DFT results

With HSE06, we obtain for Pb5Se4Te [R-3m] (at 4 GPa) a theoretical smallest valence-to-conduction band gap at the same k-point of 0.604 eV.

Calculations on Cu3IrMg2 [R-3m, no. 166] with r2SCAN+rVV10 yield a volume of 14.3 Å^3/atom.

With TM, we obtain for NbAu4 [I4/m] (-2.4% uniaxial strain along [001]) a volume of 17.0 Å^3/atom.

With PBEsol, we obtain for w-BN [P63mc, no. 186] (-0.5% (11-20) biaxial strain) an E_strain of 1.064 meV per atom and a mean biaxial stress (tension positive) of -5.316 GPa.

With r2SCAN, we obtain for AuCu2La4Ge [Pmm2, no. 25] a DOS within ~0.4 eV of EF of 0.979 states/eV per atom and a highest Γ-point phonon frequency of the simulation cell of 152.2 cm⁻¹.

Calculations on ZnHgCd2Se4 [Cm, no. 8] (+0.8% (001) biaxial strain) with Stillinger-Weber (force field) yield a minimum optical phonon frequency ω_min at the Γ point (imaginary modes negative) of 61.10 cm⁻¹.

Calculations on Hg2Be2Se3Te [R3m, no. 160] with rSCAN yield a volume of 24.4 Å^3/atom.

Calculations on HgMgS2 [C2/m, no. 12] with r2SCAN yield an E_f of -0.93 eV/atom.

Calculations on TiO2-II (shear strain of +1.8% between the [001] and [100] directions) with HISS yield a theoretical energy band gap of 4.95 eV. Measurements on TiO2 (Pbcn) find a band gap of 3.18 eV (powder, nanostructure, valence-loss EELS and UV-VIS diffuse reflectance).

With r2SCAN, we obtain for hexagonal perovskite NiBaO3 (under uniaxial strain of -3% in the [0001] direction) a theoretical smallest valence-to-conduction band gap at the same k-point of 1.707 eV.

Calculations on Ni2ZrMg [Fm-3m, no. 225] (shear strain of +0.75% between the [001] and [110] directions) with r2SCAN+rVV10 yield a DOS within ~0.2 eV of EF of 0.684 states/eV per atom, a ⟨vF⟩ of 4.851 10⁵ m/s, an E_strain of 0.186 meV per atom and a τ of 0.520 GPa.

Calculations on Sn2GeSiO8 [Cmm2, no. 35] with PBEsol yield a volume of 10.3 Å^3/atom.

With rVV10, we obtain for AuZrCl6 [P-1, no. 2] an incompressibility of 26 GPa.

With r2SCAN, we obtain for ScFrTe2 [P63/mmc, no. 194] a me* of 0.60 m0.

Calculations on Ga3P2As [C222, no. 21] with PET-OMAD-S (machine-learned potential) yield a volume of 20.9 Å^3/atom.

Calculations on Ge7C [Amm2, no. 38] with r2SCAN yield a volume of 20.0 Å^3/atom.

Calculations on InB3N4 [P-43m, no. 215] with GFN1-xTB (tight binding) yield a hole effective mass (harmonic mean over directions) of 1.077 m0, a Hill-averaged shear modulus GH of 123.6 GPa, an E_VRH of 318.3 GPa, a second-order elastic constant C11 of 382.3 GPa and a second-order elastic constant C12 of 182.7 GPa.

With PET-OMat-S (machine-learned potential), we obtain for Zn2CuTi3 [P4mm, no. 99] an E_f of -0.16 eV/atom.

With PET-OMat-S (machine-learned potential), we obtain for InNaH4 [Cmcm, no. 63] an E_f of 0.01 eV/atom.

With PBEsol, we obtain for Al3AgAs2Te2 [P-4m2, no. 115] a minimum optical phonon frequency ω_min at the Γ point (imaginary modes negative) of 31.65 cm⁻¹.

With HISS, we obtain for SnHfS2 [R-3m, no. 166] a theoretical energy band gap of 0.00 eV.

Calculations on PbBaF4 [P4/mmm, no. 123] with HSE06 yield a theoretical energy band gap of 5.32 eV.

With r2SCAN, we obtain for Zr2Co2Ag [Immm] (on the lattice of Zr2Co2Cu) an average nearest-neighbor distance ⟨dNN⟩ of 2.402 Å and a mean distance d_avg of the 4 nearest atoms from the Ag site of 2.498 Å.

Calculations on AlCo2FeC [P4/mmm, no. 123] with PBEsol yield an incompressibility of 255 GPa.

With r2SCAN, we obtain for RhVSb [F-43m, no. 216] a minimum optical phonon frequency ω_min at the Γ point (imaginary modes negative) of 200.3 cm⁻¹.

With rMS-RPBEl, we obtain for Sc2InAlN4 [R-3m] (+1.5% biaxial strain in the (0001) plane) an E_strain of 6.663 meV per atom and a mean biaxial stress (tension positive) of 6.682 GPa.

With PET-OMat-S (machine-learned potential), we obtain for LaCuP2 [I-4m2] a volume of 19.5 Å^3/atom.

With LDA, we obtain for SrBaTe2 [P4/mmm, no. 123] an orientationally averaged electronic relative permittivity εr,∞ of 6.138, a mean long-wavelength refractive index of 2.478 and a Δn (ne − no) of -0.002.

Calculations on Na3Cs3P2 [R-3m, no. 166] with SCAN (remark: doubtful: it includes the strain energy of another functional's geometry) yield an E_f of -0.35 eV/atom.

Calculations on Cd2ZnSeTe2 [P3m1] with PBEsol yield an incompressibility of 47 GPa.

Calculations on antiperovskite SnCa3O [Pm-3m, no. 221] (+0.75% (110) biaxial strain) with PBEsol yield an E_strain of 0.887 meV per atom and a mean biaxial stress (tension positive) of 1.019 GPa.

Calculations on In2Cu2B [Immm, no. 71] with LDA yield a DOS within ~0.2 eV of EF of 0.359 states/eV per atom.